First-principles data

orthorhombic WMoCu3Al3 (Pmm2, no. 25), uniaxially strained by +1.6% along [100]
functional: DFT-PBE
lattice constant a: 3.759 Å
lattice constant b: 3.663 Å
lattice constant c: 8.211 Å
density: 8.099 g/cm³
mean distance to the nearest neighbour: 2.624 Å
shortest distance from Al to its first shell of neighbours: 2.624 Å

trigonal CdAs2O6 (cadmium metaarsenate) (P-31m, no. 162)
functional: DFT-PBEsol
lattice constant a: 4.880 Å
lattice constant c: 4.889 Å
density: 5.900 g/cm³
mean distance to the nearest neighbour: 1.902 Å
shortest distance from O to its first shell of neighbours: 1.851 Å
longest distance from O to its first shell of neighbours: 1.851 Å
expt.: a = 4.827, c = 4.866 Å (293 K, diffraction)

Na3BN2 (P21/c), +0.8% biaxial strain in the (100) plane
functional: DFT-r2SCAN
lattice constant a: 5.646 Å
lattice constant b: 7.948 Å
lattice constant c: 7.875 Å
density: 2.179 g/cm³
mean distance to the nearest neighbour: 1.893 Å
shortest distance from N to its first shell of neighbours: 1.348 Å
expt.: Na3BN2 (P21/c): a = 5.724, b = 7.944, c = 7.893 Å (X-ray powder diffraction, on the paper's own axes); unstrained Na3BN2 (monoclinic, P21/c): density 2.15 g/cm³ (X-ray density from lattice parameters)

orthorhombic Co4GeSi (Pmc21, no. 26), ferromagnetic
functional: DFT-PBEsol
lattice constant a: 3.726 Å
lattice constant b: 7.078 Å
lattice constant c: 4.896 Å
density: 8.654 g/cm³
mean distance to the nearest neighbour: 2.312 Å

tetragonal W3MoO12 (I4mm, no. 107), uniaxially strained by +1% along [110]
functional: DFT (LDA)
lattice constant a: 7.512 Å
lattice constant c: 7.763 Å
density: 6.364 g/cm³
mean distance to the nearest neighbour: 1.826 Å
shortest distance from W to its first shell of neighbours: 1.758 Å
longest distance from W to its first shell of neighbours: 2.106 Å

trigonal Fe2Ni3 (P-3m1, no. 164), ε_biax = -1.5% in the (0001) plane
functional: DFT-PBE
lattice constant a: 2.471 Å
lattice constant c: 20.81 Å
density: 8.682 g/cm³
mean distance to the nearest neighbour: 2.471 Å
shortest distance from Ni to its first shell of neighbours: 2.471 Å
longest distance from Ni to its first shell of neighbours: 2.531 Å

monoclinic TiTa2Nb2N5 (C2/m, no. 12), ε_biax = -1% in the (001) plane
functional: DFT-PBE
lattice constant a: 9.774 Å
lattice constant b: 4.309 Å
lattice constant c: 6.916 Å
density: 10.54 g/cm³
mean distance to the nearest neighbour: 2.135 Å
shortest distance from N to its first shell of neighbours: 2.102 Å

orthorhombic Ga3PAs2 (Pmm2, no. 25), ε_biax = +1% in the (100) plane
functional: DFT-PBEsol
lattice constant a: 3.933 Å
lattice constant b: 11.97 Å
lattice constant c: 5.625 Å
density: 4.890 g/cm³
mean distance to the nearest neighbour: 2.409 Å
shortest distance from P to its first shell of neighbours: 2.382 Å

HfTaC2 (P4/mmm), at 10 GPa
functional: DFT-PBE
lattice constant a: 3.190 Å
lattice constant c: 4.491 Å
density: 13.94 g/cm³
mean distance to the nearest neighbour: 2.245 Å
shortest distance from Ta to its first shell of neighbours: 2.245 Å
longest distance from Ta to its first shell of neighbours: 2.255 Å
expt.: Ta0.5Hf0.5C (alloy, rock salt, Fm-3m) at ambient pressure: density 13.6 g/cm³ (X-ray diffraction)

trigonal HfZr2N3 (P-3m1, no. 164)
functional: DFT-PBE
lattice constant a: 3.233 Å
lattice constant c: 7.941 Å
density: 9.307 g/cm³
mean distance to the nearest neighbour: 2.271 Å
shortest distance from Zr to its first shell of neighbours: 2.286 Å
longest distance from Zr to its first shell of neighbours: 2.324 Å

monoclinic Bi4SeS5 (P21/m, no. 11)
functional: DFT-PBEsol
lattice constant a: 10.99 Å
lattice constant b: 3.986 Å
lattice constant c: 11.30 Å
density: 7.211 g/cm³
mean distance to the nearest neighbour: 2.688 Å
β of the conventional cell: 90.45 °

monoclinic InGaAl2N4 (Pm, no. 6), ε_biax = +1.5% in the (010) plane
functional: DFT-PBEsol
lattice constant a: 5.332 Å
lattice constant b: 3.188 Å
lattice constant c: 5.700 Å
density: 5.048 g/cm³
mean distance to the nearest neighbour: 1.940 Å
shortest distance from N to its first shell of neighbours: 1.880 Å